Simulation summary

Experiment gives ScN (Fm-3m) a formation enthalpy of -75 kcal/mol (298 K). According to MS2, rock-salt ScN in Fm-3m (remark: doubtful: it includes the strain energy of another functional's geometry) has a formation energy of -2.06 eV/atom. According to r²SCAN, C3Si3Sn2 in Cm has a volume of 15.3 Å³/atom. At the GGA-PBE level, In2GaPSb2 in Imm2 shows a lattice constant a of 4.410 Å, a lattice constant b of 13.34 Å, a lattice constant c of 6.250 Å, a density of 5.181 g/cm³, a mean distance to the nearest neighbour of 2.600 Å and a shortest distance from In to its first shell of neighbours of 2.585 Å. At the WC level, ordered K0.5Na0.5GaO2 in P1 (remark: doubtful) shows a hole mass (harmonic mean over directions) of 1.873 m_e. According to r²SCAN, BaSrNiWO6 in F-43m (+1.6% uniaxial strain along [001], other dimensions held) has a magnetic moment of 0.20 μB/atom. In the lab, CdO (Fm-3m) shows a volume of 12.94 Å³/atom (diffraction). At the PET-OMat-S (machine-learned potential) level, wurtzite CdO in P63mc shows a volume of 17.1 Å³/atom. At the DFT-LDA level, C2Hf5N3 in C2/m (-4.5% biaxial strain in the (001) plane) shows a volume of 10.7 Å³/atom. At the PBE+SOC level, a 2D slab of ordered In0.5Ga0.5S0.5Se0.5 (remark: doubtful) shows an ionization potential of 6.33 eV. Experimentally, unstrained CuInSe2 (I-42d) has a volume of 24.30 Å³/atom (293 K, diffraction). According to GGA-PBE, chalcopyrite copper indium selenide (+1.5% uniaxial strain along [110]) has a volume of 25.6 Å³/atom. According to MACE-MPA-0 (machine-learned potential), MoNiP2 in P6_3/mmc (-1.2% uniaxial strain along [0001]) has a volume of 13.2 Å³/atom. At the AM05 level, ordered Hf0.25Zr0.25Ti0.5O2 in P-4m2 (-0.8% biaxial strain in the (110) plane) shows a volume of 12.7 Å³/atom. At the PET-OMat-S (machine-learned potential) level, Pb4S3Se2Sn in I4mm (-0.5% uniaxial strain along [100]) shows a volume of 27.9 Å³/atom. According to DFT-LDA, ordered Ga0.75Al0.25As0.75Sb0.25 in Cm (-0.8% uniaxial strain along [001]) (remark: doubtful: the gap is so narrow that the bands may be inverted) has an electron effective mass of 0.03 m_e. According to r²SCAN, Cd2Pb2S5Sn in R3m has a hole mass (harmonic mean over directions) of 0.358 m_e. According to GGA-PBE, a 2D slab of AuCuF2O4 has an ionization potential of 7.01 eV. At the GGA-PBE level, FeNi2O3 in P-3m1 (+0.8% biaxial strain in the (10-10) plane) (remark: not the ground state) shows a density of states within about 0.2 eV of the Fermi level of 0.801 states/eV per atom, a spin polarisation near the Fermi level of -52.08 % and a largest spin moment on one atom of 3.629 μB. At the rev-vdW-DF2 level, C4Si3V in P3m1 (on the lattice of NbSi3C4) shows a magnetic moment of 0.08 μB/atom. At the PET-OMat-S (machine-learned potential) level, InGaPAs in P3m1 shows a volume of 25.1 Å³/atom. In experiments on PrB6 (Pm-3m), the volume is 10.00 Å³/atom (diffraction). At the GGA-PBEsol level, praseodymium hexaboride (PrB6) in Pm-3m (remark: not the ground state) shows a volume of 9.8 Å³/atom. At the GGA-PBE level, Ga5PAs4 in I-4 (+1.5% biaxial strain in the (001) plane) shows a volume of 23.5 Å³/atom. At the GGA-PBE level, carborundum (SiC) in Pmm2 (-1.2% biaxial strain in the (010) plane) (remark: doubtful) shows an energy relative to the unstrained cell of 3.906 meV/atom. At the DFT-LDA level, ordered Ba0.5Sr0.5NbO3 in Fm-3m (+1.5% biaxial strain in the (001) plane, other dimensions held) shows a density of states within about 0.2 eV of the Fermi level of 0.248 states/eV per atom, an energy relative to the unstrained cell of 8.684 meV/atom and a mean in-plane stress, positive in tension of 6.817 GPa. According to MACE-MPA-0 (machine-learned potential), ScCrO3 in R3c has a volume of 11.0 Å³/atom. According to PET-MAD-S 1.6+D3(BJ) (machine-learned potential), cubic Ba2BiO6Ta (+1.5% uniaxial strain along [001]) (remark: without LO-TO splitting) has a highest zone-center phonon of 788 cm-1.